Q: What does PBEsol give for rhombohedral Al2Bi2BaO7 (R32, rhombohedral) (+1.5% biaxial strain in the (0001) plane, other dimensions held) (remark: without LO-TO splitting)?
A: The top zone-centre optical mode is 917 cm⁻¹.

Task: estimate the PET-OMAD-S (machine-learned potential) result for tetragonal MgPd2Pt (P4/mmm, tetragonal) (remark: without LO-TO splitting).
Answer: top zone-centre optical mode 269 cm⁻¹

Task: estimate the HSE06 result for cubic SnZnCo2 (Fm-3m, cubic) (remark: doubtful; without LO-TO splitting).
Answer: top zone-centre optical mode 178 cm⁻¹

Q: What does PET-OMat-S (machine-learned potential) give for rhombohedral Lu2MgGeO6 (R-3, rhombohedral) (remark: without LO-TO splitting)?
A: The top zone-centre optical mode is 670 cm⁻¹.

Q: What does MACE-MPA-0 (machine-learned potential) give for Nb3HfCN3 (P4mm) (remark: without LO-TO splitting)?
A: The top zone-centre optical mode is 540 cm⁻¹.

Q: What does BEEF-vdW give for NbSnS2Se2 (P-6m2) (remark: without LO-TO splitting)?
A: The top zone-centre optical mode is 351 cm⁻¹.

Q: What does PET-OMat-S (machine-learned potential) give for tetragonal TaKAs2 (I-42d, tetragonal) (remark: without LO-TO splitting)?
A: The top zone-centre optical mode is 286 cm⁻¹.

Q: What does PBEsol give for La2MnO4 (I4/mmm) (remark: not the ground state; without LO-TO splitting)?
A: The top zone-centre optical mode is 457 cm⁻¹.

Task: estimate the r2SCAN result for tetragonal zircon BiVO4 (I41/amd) (remark: without LO-TO splitting).
Answer: top zone-centre optical mode 877 cm⁻¹
When it is measured, the highest zone-centre phonon is 858 cm⁻¹ (Raman).

Task: estimate the EAM (force field) result for CoNiPd (Imm2) (remark: without LO-TO splitting).
Answer: top zone-centre optical mode 245 cm⁻¹

Q: What does PBEsol give for tetragonal Cd2GeSe4 (I-4, tetragonal) (remark: without LO-TO splitting)?
A: The top zone-centre optical mode is 277 cm⁻¹.

Q: What does r²SCAN+D3(BJ) give for trigonal Pt3SnZrSe10 (P3m1, trigonal) (remark: without LO-TO splitting)?
A: The top zone-centre optical mode is 268 cm⁻¹.

Task: estimate the r2SCAN result for orthorhombic HfSr2O4 (Pbam, orthorhombic) (remark: without LO-TO splitting).
Answer: top zone-centre optical mode 643 cm⁻¹

Q: What does PBEsol give for monoclinic ordered ZnS0.25Se0.75 (Cm, monoclinic) (remark: without LO-TO splitting)?
A: The top zone-centre optical mode is 302 cm⁻¹.

Q: What does PBEsol give for L12 CoNi3 (+2.4% biaxial strain in the (001) plane, other dimensions held) (remark: without LO-TO splitting)?
A: The top zone-centre optical mode is 262 cm⁻¹.

Task: estimate the PBEsol result for tetragonal RhLaAs (I4_1md, tetragonal) (-0.75% biaxial strain in the (001) plane) (remark: without LO-TO splitting).
Answer: top zone-centre optical mode 254 cm⁻¹

Q: What does PBEsol give for tetragonal ScGaCu2S4 (I-42m, tetragonal) (on the lattice of Cu2GaAlS4) (remark: without LO-TO splitting)?
A: The top zone-centre optical mode is 407 cm⁻¹.

Q: What does PET-MAD-S 1.6+D3(BJ) (machine-learned potential) give for CuAu-ordered CuAlSe2 (P-4m2) (+1.6% uniaxial strain along [110]) (remark: without LO-TO splitting)?
A: The top zone-centre optical mode is 387 cm⁻¹.

Task: estimate the HSE06 result for monoclinic HgAg2SiOTe3 (Cm, monoclinic) (remark: without LO-TO splitting).
Answer: top zone-centre optical mode 1005 cm⁻¹

Task: estimate the r2SCAN result for cubic Al3BN4 (P-43m, cubic) (at 4.5 GPa) (remark: without LO-TO splitting).
Answer: top zone-centre optical mode 801 cm⁻¹

Q: What does r2SCAN give for orthorhombic ordered Ge0.2Si0.8C (Imm2, orthorhombic) (remark: without LO-TO splitting)?
A: The top zone-centre optical mode is 895 cm⁻¹.

Q: What does r2SCAN give for trigonal PbCdSeTe (P3m1, trigonal) (remark: without LO-TO splitting)?
A: The top zone-centre optical mode is 153 cm⁻¹.

Q: What does PBEsol give for ScAlRh2 (Fm-3m) (remark: without LO-TO splitting)?
A: The top zone-centre optical mode is 301 cm⁻¹.

Q: What does r2SCAN give for AgCd2InS4 (I-42m) (at 6 GPa) (remark: without LO-TO splitting)?
A: The top zone-centre optical mode is 345 cm⁻¹.